{"formula": "MgBa₂F₆", "sg": "I4/mmm", "xc": "DFT-HSE06", "lattice constant a [Å]": 4.042, "lattice constant c [Å]": 16.54, "density [g/cm³]": 5.076, "mean distance to the nearest neighbour [Å]": 2.245, "shortest distance from Ba to its first shell of neighbours [Å]": 2.594, "longest distance from Ba to its first shell of neighbours [Å]": 3.221}
{"formula": "Pt₃NbS₈", "sg": "P3̄m1", "xc": "HSE06+D3(BJ)", "remark": "doubtful: it includes the strain energy of another functional's geometry", "energy of formation [eV per atom]": -0.66}
{"formula": "Mn4Sb2AsP", "sg": "P-3m1", "xc": "DFT-PBEsol", "net moment [μB per atom]": 1.00}
{"formula": "Pt₁₀SnTiP₂", "sg": "I4/mmm", "xc": "PET-MAD-S 1.6 (machine-learned potential)", "bulk modulus [GPa]": 194}
{"formula": "Al₆TeO₁₂", "sg": "R3̄", "xc": "HSE06+BSE", "binding energy of the lowest direct exciton [eV]": 1.306, "energy of the lowest bright exciton [eV]": 4.802, "refractive index at 589 nm with excitons": 1.864}
{"formula": "VWNb₂O₈", "sg": "Cmmm", "xc": "AM05", "remark": "not the ground state", "density of states within about 0.4 eV of the Fermi level [states/eV per atom]": 0.549, "spin polarisation near the Fermi level [%]": 16.40, "largest spin moment on one atom [μB]": 1.714}
{"formula": "permingeatite (Cu₃SbSe₄)", "experiment": "volume 22.59 Å³/atom (diffraction)", "xc": "DFT-r2SCAN", "volume [Å³ per atom]": 22.6}
{"formula": "SnZrSe₂Te₂", "sg": "P2/m", "xc": "rVV10", "lowest optical phonon at the zone centre (negative if imaginary) [cm⁻¹]": 23.75}
{"formula": "CrTa₇", "sg": "I4/mmm", "xc": "DFT-PBEsol", "lowest optical phonon at the zone centre (negative if imaginary) [cm⁻¹]": 98.41}
{"formula": "YSrF₅", "sg": "P4/mmm", "xc": "evGW0@r²SCAN", "calculated band gap [eV]": 10.66}
{"formula": "C9H7P3", "sg": "P-1", "case": "+2% biaxial strain in the (001) plane", "xc": "r²SCAN+D3(BJ)", "remark": "doubtful", "mean electron mass [electron masses]": 2.02}
{"formula": "Sn₂CuYS₄", "sg": "P2/m", "xc": "DFT-r2SCAN", "volume [Å³ per atom]": 22.0}